Simulation summary

Sr2RuN2 (space group I4/mmm, No. 139) by MACE-MPA-0 (machine-learned potential) → VRH shear modulus G 31.64 GPa, VRH Young's modulus 81.07 GPa, elastic stiffness coefficient c11 89.03 GPa, elastic stiffness coefficient c12 42.42 GPa, elastic stiffness coefficient c13 34.98 GPa, elastic stiffness coefficient c33 168.3 GPa
Cs2Mg2Si2O7 (space group P-31m) by DFT (r2SCAN) (remark: doubtful) → direction-averaged hole mass m_h (harmonic mean) 1.149 m_e
CuIn2PSe2 (space group I-4m2, No. 119) by BLYP+SOC → lowest zone-centre optic mode frequency (negative when imaginary) 51.79 1/cm
Sc6As3TeSe2 (space group C2/m, No. 12) by PET-MAD-S 1.6 (machine-learned potential) → compression modulus 77 GPa
Cd2Zn2STe2Se (space group Pm, No. 6) by AK13 → m_e* 0.22 m_e
NbPtIn (space group F-43m, No. 216) by DFT (LDA) → formation energy -0.45 eV atom⁻¹
Ag8Ge (space group I4/mmm, No. 139) by DFT (LDA) → electronic DOS in a window of about ±0.4 eV centered on the Fermi energy 0.282 states/eV per atom
Sr3Sn2O7 (space group Cmmm) by r2SCAN+rVV10 → direction-averaged hole mass m_h (harmonic mean) 1.049 m_e
AuSn (space group P6/mmm) by MACE-MPA-0 (machine-learned potential) (remark: doubtful: it relaxed to a cell whose proportions differ from the given one's by over 8%) → V/N 24.9 Å^3/atom; vs experiment: AuSn (P63/mmc): volume = 22.35 Å³/atom (diffraction)
PtNi5 (space group P-6m2, No. 187), -1.5% isotropic strain within the (0001) plane by DFT (PBEsol) (remark: without LO-TO splitting) → top zone-centre optical mode 297 1/cm
AuCdGaTe3 (space group P1, No. 1) by MACE-MPA-0 (machine-learned potential) → V/N 33.1 Å^3/atom
Nb4Mn (space group I4/m, No. 87) by PET-OMat-S (machine-learned potential) → elastic stiffness coefficient c44 15.81 GPa, Hill-averaged Poisson ratio 0.425, longitudinal wave speed c_L in a polycrystal 5.069 km/s, transverse wave speed c_T in a polycrystalline solid 1.828 km/s, Debye temperature Θ_D from the average sound velocity 240.9 K
reidite (ZrSiO4) (space group I4_1/a, No. 88), +2.4% isotropic strain within the (001) plane by DFT (r2SCAN) → V/N 10.1 Å^3/atom; vs experiment: unstrained ZrSiO4 (I41/a): volume = 10.09 Å³/atom (diffraction)
GeS2 (space group P4_2/nmc, No. 137) by rev-vdW-DF2 → computed band-gap energy 0.95 eV; vs experiment: GeS2 (amorphous): optical gap = 3.2 eV (298 K, approximate)
Gd3PdRh5In3 (space group Imm2) by DFT (PBEsol) → electronic DOS in a window of about ±0.4 eV centered on the Fermi energy 0.556 states/eV per atom, spin polarization around the Fermi energy 1.76 %, max. Γ phonon freq. (computed cell) 172.9 1/cm, maximum site-projected spin moment 6.978 Bohr magnetons
ScNbO4 (space group I4_1/a, No. 88) by mBEEF (remark: doubtful: it includes the strain energy of another functional's geometry) → formation energy -3.35 eV atom⁻¹